Computed values

hybrid DFT (HSE06) gives cubic Na2O [Fm-3m] a calculated band gap Eg of 3.54 eV.
DD-RSH-CAM with spin-orbit coupling gives monoclinic Ba5Nb2O11 [C2/c] a calculated band gap Eg of 5.63 eV.
DFT (r2SCAN) predicts that hexagonal Ti10Li5B24 [P6/mmm] has a calculated band gap Eg of 0.00 eV.
hybrid DFT (HSE06) gives orthorhombic ZnGe2Se3 [Pmmn] a calculated band gap Eg of 1.56 eV.
DFT (r2SCAN) gives tetragonal AlZnRe2 [P4mm] a calculated band gap Eg of 0.00 eV.
hybrid DFT (HSE06) predicts that rhombohedral Sc2YLuO6 [R-3] has a calculated band gap Eg of 6.32 eV.
DFT (PBEsol) gives cubic Sn6Cd6IrLa4 [Im-3m] a calculated band gap Eg of 0.00 eV.
DFT (r2SCAN) gives rhombohedral TiCdO3 [R3c] a calculated band gap Eg of 3.07 eV. Experimentally, TiCdO3 (Pnma) has a band gap of 2.8 eV (powder, diffuse reflectance).
hybrid DFT (HSE06) predicts that trigonal WLu2O6 [P321] has a calculated band gap Eg of 4.56 eV.
DFT (r2SCAN) predicts that orthorhombic In2Ag5Mn [Pmm2] has a calculated band gap Eg of 0.00 eV.
DFT (r2SCAN) gives orthorhombic Be4NaP3 [Cmcm] a calculated band gap Eg of 0.98 eV.
G0W0 with spin-orbit coupling predicts that cubic CaTe [F-43m] has a calculated band gap Eg of 4.51 eV. As measured, CaTe (Fm-3m) has an optical gap of 4.1 eV.
hybrid DFT (HSE06) gives rhombohedral SnMgN2 [R-3m] a calculated band gap Eg of 3.15 eV. Measurements on SnMgN2 (alloy, Fm-3m) find a band gap of 2.3 eV.
r2SCAN+rVV10 gives rhombohedral In4Ga3O13As [R-3] a calculated band gap Eg of 2.30 eV.
DFT (PBEsol) gives orthorhombic AuNb2N [Cmcm] a calculated band gap Eg of 0.00 eV.
hybrid DFT (HSE06) gives trigonal LiSi4Te [P-3m1] (remark: without spin-orbit coupling) a calculated band gap Eg of 0.10 eV.
HSE06+D3 predicts that SiAsS [Pnna] has a calculated band gap Eg of 3.02 eV.
hybrid DFT (HSE06) predicts that monoclinic MoTaKO6 [Cc] has a calculated band gap Eg of 4.12 eV.
DFT (r2SCAN) gives cubic SnGe19Si12 [I-43m] a calculated band gap Eg of 0.73 eV.
DFT (r2SCAN) predicts that cubic HfRuC6N6 [Fm-3m] has a calculated band gap Eg of 2.94 eV.
r2SCAN+U predicts that triclinic TiNi7Y7LiF40 [P1] has a calculated band gap Eg of 2.83 eV.
hybrid DFT (HSE06) predicts that orthorhombic InSe [Pnnm] has a calculated band gap Eg of 1.81 eV. In experiments on InSe (rhombohedral, R3m), the band gap is 1.32 eV (indirect).
hybrid DFT (HSE06) gives monoclinic Be3SeS2 [Cc] a calculated band gap Eg of 3.75 eV.
hybrid DFT (HSE06) predicts that rhombohedral LiAlC2O6 [R-3] has a calculated band gap Eg of 6.81 eV.